Calculations on Co₂Zn₂Ge (P3̄m1) with rMS-RPBEl yield a computed band gap of 0.0 eV.
Calculations on ordered Ag₂GeTe₂.₅S₀.₅ (Cm) with HSE06 hybrid DFT yield a computed band gap of 0.7 eV.
With HSE06 hybrid DFT, we obtain for CsPbBr₃ (I4/mcm) (biaxially strained by -0.8% in the (110) plane) a computed band gap of 2.5 eV.
Calculations on Ca₂V₂O₇ (P1̄) (biaxially strained by -1% in the (001) plane) with HSE06 hybrid DFT yield a computed band gap of 4.6 eV. Experimentally, unstrained Ca2V2O7 (P-1) has a band gap of 2.67 eV (powder, UV-visible absorption edge).
Calculations on Cs₅AuI₄ (I4/mmm) with HISS yield a computed band gap of 3.4 eV.
With r2SCAN meta-GGA, we obtain for TiRuAl₂ (F4̄3m) (pressurized to 8 GPa) a computed band gap of 0.7 eV.
Calculations on Li₇O₂Cl₃ (I4/mmm) with HSE06 hybrid DFT yield a computed band gap of 6.5 eV.
Calculations on CsCaP (P4/nmm) (+1% biaxial strain in the (001) plane, other dimensions held) with HSE06 hybrid DFT yield a computed band gap of 2.4 eV.
Calculations on BiSCl (P2₁/m) with DFT-LDA yield a computed band gap of 1.3 eV. In experiments on BiSCl (SbSI type, Pnma), the band gap is 1.89 eV.
With HSE06 hybrid DFT, we obtain for ordered Ba₀.₅Sr₀.₅SnS₂ (P2/m) (same cell size and shape as BaSrSn₂Se₄) a computed band gap of 2.0 eV.
With HSE06 hybrid DFT, we obtain for primitive-mixed CuAu Cu₂ZnSnS₄ (biaxially strained by -2.4% in the (001) plane) a computed band gap of 1.2 eV.
With BEEF-vdW, we obtain for Ga₂NP (Cm) a computed band gap of 0.0 eV.
With HSE06+D3(BJ), we obtain for Hf₂ZrSe₂Te₄ (P3m1) (uniaxial ε_[112̄0] = +1.6%, ε⊥ = 0) a computed band gap of 0.0 eV.
With vdW-DF-cx, we obtain for SrBi₂O₄ (C2/m) (uniaxial ε_[001] = +2%, ε⊥ = 0) a computed band gap of 2.7 eV.
Calculations on Ca₃Pb₆BiSb₂ (C2/m) (same cell size and shape as Ca₃In₆BiSb₂) with TM yield a computed band gap of 0.0 eV.
Calculations on K₂CdSiTe₄ (I4̄2m) with HSE06 hybrid DFT yield a computed band gap of 1.9 eV.
With r2SCAN meta-GGA, we obtain for C15 TaV2 (Fd-3m) a computed band gap of 0.0 eV. In the lab, it shows a band gap of 0 eV (C-15, a metal, no gap).
With B3PW91, we obtain for CaMg₂P₂ (P3̄m1) (under uniaxial strain of -3.6% in the [0001] direction) a computed band gap of 2.3 eV.
Calculations on SrPb₃O₄ (Pm) with r2SCAN+rVV10 yield a computed band gap of 2.2 eV.
With HSE06 hybrid DFT, we obtain for ordered Cd₀.₆Zn₀.₄S₀.₂Te₀.₈ (Cm) (biaxially strained by -3.6% in the (010) plane) a computed band gap of 1.7 eV.
Calculations on Mg5Sc3 (I4/mmm) with HISS yield a computed band gap of 0.0 eV.
With DFT (PBEsol), we obtain for Cd₃N (P6̄m2) a computed band gap of 0.0 eV.
With HSE06 hybrid DFT, we obtain for CaCuGe (P6₃/mmc) a computed band gap of 0.0 eV.
Calculations on Hf₇Ir (I4/mmm) with SG4 yield a computed band gap of 0.0 eV.
With HISS, we obtain for NiAs-type SnCu (ε_biax = +2% in the (0001) plane, all other strains zero) a computed band gap of 0.0 eV.
Calculations on SnSi₆C (Pm) (biaxially strained by -2.25% in the (100) plane) with HISS yield a computed band gap of 0.0 eV.
Calculations on In3Ga2P4Sb (R3m) (+1.6% biaxial strain in the (0001) plane) with r2SCAN meta-GGA yield a computed band gap of 0.0 eV.
With AM05, we obtain for Cs3RbAs4H4 (P1) (at 1 GPa) a computed band gap of 0.5 eV.
With HSE06 hybrid DFT, we obtain for BeCd3S4 (P-43m) (on the lattice of BeZn3S4) a computed band gap of 3.4 eV.
With HSE06 hybrid DFT, we obtain for GaAl₅N₆ (P3m1) (uniaxial ε_[0001] = -3%, ε⊥ = 0) a computed band gap of 4.2 eV.
With ωB97X, we obtain for Sc₂GaN₃ (I4/mmm) (ε_biax = +2% in the (001) plane, all other strains zero) a computed band gap of 6.3 eV.
Calculations on MgSiO₃ (C2/m) with r2SCAN+rVV10 yield a computed band gap of 5.4 eV. Experimentally, MgSiO3 (enstatite, Pbca) has a band gap of 8.8 eV (300 K, normal-incidence specular reflectance).